crystal & symmetry & case & method & remark & result & expt. \\
\hline
VFe3P4O16 & Pm & - & PBE+U & - & volume 12.0 Å³/atom & - \\
ordered In$_{0.25}$Ga$_{0.75}$N & Cm & (100)-plane biaxial strain: +1% & LDA & - & electron effective mass 0.10 m_e & - \\
InSbNP & P3m1 & - & PBE+D3(BJ) & - & lattice constant a 3.623 Å; lattice constant c 7.932 Å; density 5.185 g/cm³; mean distance to the nearest neighbour 2.338 Å; shortest distance from P to its first shell of neighbours 2.563 Å; longest distance from P to its first shell of neighbours 2.563 Å & - \\
gamma-tellurium dioxide & - & (001)-plane biaxial strain: -0.75% & MACE-MPA-0 (machine-learned potential) & - & volume 16.8 Å³/atom & unstrained TeO2 (P212121): volume = 15.23 Å³/atom (diffraction) \\
Fe$_{3}$Ru$_{3}$La$_{2}$Si$_{4}$ & P2/m & [010] axis strained uniaxially by -0.5% & PBEsol & - & density of states within about 0.4 eV of the Fermi level 0.850 states/eV per atom; spin polarisation near the Fermi level -41.84 %; largest spin moment on one atom 1.369 μB; uniaxial stress, positive in tension -0.854 GPa & - \\
Al$_{2}$Ga$_{3}$InN$_{6}$ & P-4m2 & - & revPBE+D3 & - & electron effective mass 0.19 m_e & - \\
Ti$_{2}$HfSr$_{3}$O$_{9}$ & P4/mmm & (001)-plane biaxial strain: +1% & PBE & - & volume 13.2 Å³/atom & - \\
Co$_{8}$NbTaTi$_{2}$ & R3m & [11-20] axis strained uniaxially by +4.5% & MACE-MPA-0 (machine-learned potential) & - & volume 12.8 Å³/atom & - \\
ordered Ta$_{0.625}$Nb$_{0.375}$C & R3m & [0001] axis strained uniaxially by +1.5% & PET-OMAD-S (machine-learned potential) & - & volume 11.0 Å³/atom & - \\
Y$_{2}$AsPSe$_{8}$ & I-4m2 & - & SevenNet-l3i5 (machine-learned potential) & without LO-TO splitting & highest zone-center phonon 358 cm-1 & - \\
ordered Hf$_{0.5}$Zr$_{0.5}$Se$_{2}$ & I-4m2 & under 1.5 GPa & MACE-MPA-0 (machine-learned potential) & without LO-TO splitting & highest zone-center phonon 151 cm-1 & - \\
Pb2SnI6 & P-3m1 & - & r²SCAN+rVV10 & - & lowest optical phonon at the zone centre (negative if imaginary) 13.22 cm⁻¹ & - \\
RuTa$_{4}$N$_{5}$ & P-6m2 & - & PBEsol & - & formation energy -0.90 eV/atom & - \\
Nb8Ni2SiSb & P422 & - & PBEsol & - & density 8.509 g/cm³; mean distance to the nearest neighbour 2.553 Å; lattice constant a 6.235 Å; lattice constant c 5.073 Å; mean distance from the Sb site to its 10 nearest neighbours 2.737 Å & - \\
As$_{3}$Ga$_{3}$N$_{4}$Sb$_{2}$ & P3m1 & at the lattice parameters of In$_{3}$Ga$_{3}$N$_{4}$Sb$_{2}$ & LDA & - & density of states within about 0.4 eV of the Fermi level 0.331 states/eV per atom & - \\
Ag$_{3}$Hf & Pm-3m & - & PBE & - & bulk modulus 103 GPa & - \\
Mo$_{2}$TaZr$_{2}$Hf & Imm2 & - & SevenNet-l3i5 (machine-learned potential) & without LO-TO splitting & highest zone-center phonon 305 cm-1 & - \\
PtZrS$_{4}$ & P2/m & uniaxial [001] strain of +3%, laterally clamped & PBE0@PBE & - & theoretical band gap 1.89 eV & - \\
GeSi3 & R3m & +3% biaxial strain in the (0001) plane, other dimensions held & GFN1-xTB (tight binding) & - & energy relative to the unstrained cell 22.06 meV/atom; mean in-plane stress, positive in tension 4.697 GPa & - \\
CuAu-ordered GaP$_{0.5}$As$_{0.5}$ & - & - & PBEsol & - & elastic constant C44 58.11 GPa; Poisson's ratio (Hill average) 0.256; Vickers hardness (empirical estimate) 6.932 GPa; longitudinal speed of sound in a polycrystal 5.468 km/s; transverse speed of sound in a polycrystal 3.133 km/s; elastic Debye temperature 371.1 K & - \\
Ni$_{6}$CoMn & P4/mmm & +1.6% (001) biaxial strain, out-of-plane dimension fixed & LDA & - & density of states within about 0.2 eV of the Fermi level 1.271 states/eV per atom; spin polarisation near the Fermi level -59.44 %; largest spin moment on one atom 3.256 μB & - \\
SnGe$_{2}$Te$_{3}$ & P4/mmm & - & r2SCAN & - & density 6.245 g/cm³; mean distance to the nearest neighbour 3.010 Å; lattice constant a 4.331 Å; lattice constant c 18.34 Å; mean distance from the Te site to its 6 nearest neighbours 3.060 Å & - \\
SnHfSe$_{3}$Te & P3m1 & - & r²SCAN+rVV10 & doubtful: it includes the strain energy of another functional's geometry & formation energy -0.85 eV/atom & - \\
w-boron nitride & - & - & PW91 & - & theoretical band gap 5.34 eV & BN (phase not stated): band gap = 5.9 eV (298 K) \\